Simulation summary

With DFT (PBE), we obtain for WHfS4 [I-4, no. 82] a volume of 26.5 Å3/atom.
With CHGNet 0.3.0 (machine-learned potential), we obtain for Rb2PtC2 [P-3m1] (on the lattice of Cs2PtC2) (remark: without LO-TO splitting) a top zone-centre optical mode of 1742 cm-1. Experiment gives unstrained Rb2PtC2 (P-3m1) a highest zone-centre phonon of 1833 cm⁻¹ (powder, Raman).
With DFT (PBE), we obtain for TaSiC2 [P63mc] an E_form of 0.08 eV/atom.
With rev-vdW-DF2, we obtain for MnPS3 [C2/m, no. 12] (+1.5% axial strain along [010] at fixed cross-section) a ⟨dNN⟩ of 2.153 angstrom, a shortest P–neighbor distance in the first coordination shell of 2.045 angstrom and a distance from P to its farthest first-shell neighbor of 2.208 angstrom.
Calculations on ordered Ga2Sb0.5P1.5As [Cm, no. 8] (biaxial ε∥ = -1%, (001) plane) with SevenNet-0 (machine-learned potential) (remark: doubtful: it relaxed to a cell whose proportions differ from the given one's by over 8%) yield a volume of 22.9 Å3/atom.
With DFT (PBE), we obtain for ordered Ba0.5Sr0.5ZrO3 [Cm, no. 8] (fixed BaSrTi2O6 cell) a calculated direct gap Eg,dir of 3.475 eV.
Calculations on rutile TiO2 (+1% (001) biaxial strain, out-of-plane dimension fixed) with WC yield a calculated direct gap Eg,dir of 1.847 eV. Measurements on unstrained TiO2 (rutile, P42/mnm) find a smallest direct gap of 3.2 eV.
Calculations on ZrMo2O8 [C2/c] (-1.5% biaxial strain in the (010) plane) with vdW-DF-cx yield a volume of 12.9 Å3/atom. When unstrained ZrMo2O8 (C2/c) is measured, the volume is 13.00 Å³/atom (diffraction).
With DFT (PBEsol), we obtain for Li2AuGe [F-43m, no. 216] a density of states within about 0.2 eV of the Fermi energy of 0.254 states/eV per atom and a ⟨vF⟩ of 9.861 10⁵ m/s.
With DFT (PBE), we obtain for LaCoAs [P63/mmc, no. 194] a lattice parameter a of 4.116 angstrom and a length of lattice vector c of 16.86 angstrom.
Calculations on ordered Zr0.6Ti0.4N [C2/m, no. 12] with revPBE yield a density of states within about 0.2 eV of the Fermi energy of 0.391 states/eV per atom.
With GFN1-xTB (tight binding), we obtain for B5NP4 [Cm] (-1% uniaxial strain along [010]) an electron effective mass of 0.78 m_0.